Calculated properties

At the r²SCAN level, a Cd-on-Pd substitution in PdAu7 (No. 225) (substituted fraction x = 1/4) shows a DOS within ~0.4 eV of EF of 0.274 states/eV per atom.
According to vdW-DF, NiMo3Al2B4 (No. 8) has a DOS within ~0.4 eV of EF of 0.522 states/eV per atom.
At the LDA level, the Bi2OSF2 (110) surface (No. 26) (slab thickness = 3.4 Å) shows a calculated lowest direct bandgap of 1.947 eV.
According to GGA-PBEsol, the ScAg2InO4 (10-10) surface (No. 164) (slab thickness = 5.6 Å) has a surface energy per unit area of 0.72 J/m2.
At the GGA-PBEsol level, U2BiN2 (No. 139) shows a cell volume per atom of 18.3 Å³/atom. In experiments on U2BiN2 (I4/mmm), the volume is 19.37 Å³/atom (diffraction).
At the r²SCAN level, a (10-10) film of Rb2LiCrI6 (about 14 Å thick (on the ordered crystal's own axes), with Cl for the outermost I) shows a maximum local spin moment of 3.112 Bohr magnetons.
According to r²SCAN, CaIn2Te2S2 (No. 5) has a ΔHf of -0.94 eV/atom.
According to GGA-PBEsol, LaY6LuSi8 (No. 8) has a bulk modulus B0 of 90 GPa.
According to r²SCAN+SOC, a neutral Pt-on-Mg antisite in MgPt2Si2 (No. 12) (30-atom supercell, referenced to the pure elements) (remark: doubtful: it includes the strain energy of another functional's geometry) has a formation energy E_f of 1.38 eV.
At the EV93 level, the PdIn4 (001) surface (No. 125) (slab thickness = 5.8 Å) shows a DOS within ~0.2 eV of EF of 0.513 states/eV per atom.
According to r²SCAN, HfZrB4 (No. 191) has a calculated bandgap energy of 0.00 eV.
At the HSE level, the Nb2TiC3 (010) surface (No. 12) (slab thickness = 4.7 Å) shows a DOS within ~0.2 eV of EF of 0.253 states/eV per atom.
According to rMS-RPBEl, Ag4ZnCdAl2Te8 (No. 5) (remark: doubtful: it includes the strain energy of another functional's geometry) has a mixing enthalpy with respect to I-4 Ag2ZnAlTe4 and I-4 Ag2CdAlTe4 of 1.473 meV per atom.
At the SOGGA level, PbMn2Cl6 (No. 162) (remark: doubtful: it includes the strain energy of another functional's geometry) shows a ΔHf of -1.04 eV/atom.
According to PET-MAD-S 1.6 (machine-learned potential), Ca2LaGa6 (P6/mmm) has a Hill-averaged shear modulus GH of 33.16 GPa, a Hill-averaged Young's modulus of 82.94 GPa, a C11 of 123.2 GPa, a C12 of 32.66 GPa, a C13 of 34.38 GPa and a C33 of 67.99 GPa.
According to r²SCAN, VFe2Pd6 (No. 69) (remark: doubtful) has a magnetic moment per atom of 0.63 μ_B/atom.
According to GGA-PBEsol, Nb5W3 (No. 123) has a DOS within ~0.4 eV of EF of 0.894 states/eV per atom.
At the HSE level, a Li-on-Mg substitution in Sr4Mg3 (No. 65) (substituted fraction x = 1/12) shows a ΔE_sub of 0.09 eV.
At the GGA-PBEsol level, the (110) surface of IrCo7Ni2 (C2/m) (9.8 Å film) shows a magnetic moment per atom of 1.37 μ_B/atom.
At the r²SCAN level, SrGaP2O8 (No. 12) shows a cell volume per atom of 12.7 Å³/atom.
According to HSE, a Cl-on-C substitution in Ti2AlC MAX phase (substituted fraction x = 1/8) has a ΔE_sub of 2.22 eV.
According to PBEsol+SOC, a neutral vacancy on the B sublattice (site 1 of 3) in Ta2NbMoB4 (No. 38) (24-atom supercell, referenced to the pure elements) has a formation energy E_f of 2.42 eV.
According to LDA, Sb substituting for Mg in MgCN2 (P63/mmc) (1 in 18) has a total spin moment ms of the cell of 0.999 Bohr magnetons and a maximum local spin moment of 0.517 Bohr magnetons.
At the GGA-PBEsol level, a Ta-on-Hf substitution in K2HfPoO6 (No. 225) (substituted fraction x = 1/4) shows a ΔE_sub of 0.27 eV.
At the PET-MAD-S 1.6 (machine-learned potential) level, a neutral Sr vacancy in SrAl2As2 (R-3m) (35-atom cell, from the pure elements) shows a formation energy E_f of 2.95 eV.
According to HSEsol, the L1₂-ordered Pt3Ag (311) surface (slab thickness = 5.9 Å) has a calculated bandgap energy of 0.00 eV.
At the GW (G0W0 from r²SCAN) level, a neutral W vacancy (5-fold site) in W2CrTeO12 (P1) (32-atom cell) shows a calculated maximum gap around the Fermi energy of 1.917 eV and a calculated electronic gap between occupied and empty levels of 1.917 eV.
According to LDA, Ca2MgS3 (No. 164) has an average electron effective mass of 0.48 m_e.
According to vdW-DF3-opt1, SiCN2 (No. 31) (remark: doubtful: it includes the strain energy of another functional's geometry) has a mixing enthalpy with respect to Pnnm CN and Pnnm SiN of 241.2 meV per atom.
At the r²SCAN level, an In-on-Fe substitution in Heusler FeCo2Ge (substituted fraction x = 1/8) shows a lattice constant a of 5.738 angstrom, an average distance from the impurity site to the 8 nearest atoms of 2.568 angstrom and a change in average atomic volume of 1.826 %.
According to r²SCAN-L, an ultrathin sheet of HfZrSnSe6 (No. 146) (1 monolayer) has a valence band maximum below the vacuum level of 5.96 eV.
According to PBEsol+DMFT, a (0001)-oriented slab of Co (ca. 10 Å thick, outermost cobalt exchanged for iridium) has a largest long-lived d-shell local moment in the paramagnetic state of 0.671 Bohr magnetons, a largest instantaneous d-shell magnetic moment of 1.613 Bohr magnetons and a quasiparticle mass enhancement 1/Z of 1.821.